DFT results

Task: estimate the DFT-LDA result for Al2AsN (space group P4/mmm) (-3% uniaxial strain along [100]) (remark: without LO-TO splitting).
Answer: highest optical phonon frequency at Γ 484 cm-1

Q: What does MACE-MPA-0 (machine-learned potential) give for LiO (space group P42/mmc, no. 131) (remark: without LO-TO splitting)?
A: The highest optical phonon frequency at Γ is 620 cm-1.
Experiment gives LiO (P63/mmc) a highest zone-centre phonon of 790 cm⁻¹ (powder, Raman).

Q: What does MACE-MPA-0 (machine-learned potential) give for Y2Sc3N5 (space group C2/m, no. 12) (remark: without LO-TO splitting)?
A: The highest optical phonon frequency at Γ is 608 cm-1.

Q: What does DFT (PBEsol) give for InMgBiH6 (space group P3m1, no. 156) (remark: without LO-TO splitting)?
A: The highest optical phonon frequency at Γ is 1449 cm-1.

Task: estimate the MACE-MPA-0 (machine-learned potential) result for α-Co (space group P63/mmc, no. 194) (remark: without LO-TO splitting).
Answer: highest optical phonon frequency at Γ 246 cm-1

Q: What does GFN1-xTB (tight binding) give for Ga3Al3PAs5 (space group P3m1, no. 156) (remark: without LO-TO splitting)?
A: The highest optical phonon frequency at Γ is 412 cm-1.

Q: What does DFT (PBEsol) give for Ge3Si11 (space group R3m, no. 160) (remark: without LO-TO splitting)?
A: The highest optical phonon frequency at Γ is 505 cm-1.

Q: What does DFT (PBEsol) give for MgGeN2 (space group P3m1, no. 156) (at 2 GPa) (remark: without LO-TO splitting)?
A: The highest optical phonon frequency at Γ is 826 cm-1.